First-principles data

formula & space group & case & method & remark & result & experiment \\
\hline
PbHoCuSe₃ & Pnma & - & r²SCAN & - & √⟨u²⟩ per Cartesian component for Pb at 298 K 0.177 Å; √⟨u²⟩ per Cartesian component for Ho at 298 K 0.097 Å; √⟨u²⟩ per Cartesian component for Cu at 298 K 0.130 Å; √⟨u²⟩ per Cartesian component for Se at 298 K 0.100 Å & - \\
rock-salt CaO & Fm-3m & - & r²SCAN & - & mean linear thermal expansivity at 100 K 4.4 ×10⁻⁶ K⁻¹; mean linear thermal expansivity at 200 K 9.6 ×10⁻⁶ K⁻¹; mean linear thermal expansivity at room temperature 11.6 ×10⁻⁶ K⁻¹; mean linear thermal expansivity at 400 K 12.4 ×10⁻⁶ K⁻¹; mean linear thermal expansivity at 500 K 12.8 ×10⁻⁶ K⁻¹; mean linear thermal expansivity at 700 K 13.2 ×10⁻⁶ K⁻¹ & linear thermal expansion coefficient 13 10⁻⁶/K (ceramic, 293 to 1273 K) \\
white tin (Sn) & - & - & r²SCAN & - & average linear thermal expansion coefficient at room temperature 21.0 ×10⁻⁶ K⁻¹; fully quasi-harmonic thermal expansion coefficient at room temperature 27.0 ×10⁻⁶ K⁻¹; electronic contribution to the thermal expansion coefficient 0.1 ×10⁻⁶ K⁻¹; average Gruneisen parameter at room temperature 2.27; (∂P/∂T)_V at room temperature 3.4 MPa/K; relative volume increase due to zero-point motion 0.40 % of volume & linear thermal expansion coefficient 21.4 10⁻⁶/K (293 to 373 K), Grüneisen parameter 2.25 (298 K, from compiled expansion) \\
Ag2Zn(SCN)4 & C2/c & - & HSE06 & - & electronic part of the relative permittivity (εel) 3.22; RI 1.80; birefringence 0.229; reflectivity below the band gap 0.081; αe 30.8 Å³ per formula unit & - \\
LuPtIn & P-62m & - & PBEsol with spin–orbit coupling & - & EPC constant λ 0.47; proportion of the total e-ph coupling strength λ carried by the three lowest-lying branches 25 %; superconducting Tc 0.52 K; superconducting Tc from anisotropic theory 0.58 K; Tc (McMillan) 0.60 K; Tc^AD 0.62 K & - \\
CsPrS₂ & R-3m & hole carriers & r2SCAN with spin–orbit coupling & - & S (300 K, doping 1e+18 cm⁻³) 543 μV/K; S (300 K, doping 1e+19 cm⁻³) 350 μV/K; S (300 K, doping 1e+20 cm⁻³) 187 μV/K; S (300 K, doping 1e+21 cm⁻³) 99 μV/K & - \\
CuBe2GaSe4 & I-42m & - & r²SCAN & signs depend on the cell's orientation & e14 component of the piezoelectric stress tensor -0.19 C/m2; e36 component of the piezoelectric stress tensor -0.10 C/m2 & - \\
Rb₂NbF₆ & P-3m1 & - & r2SCAN and HSE06 & - & static relative permittivity 7 & - \\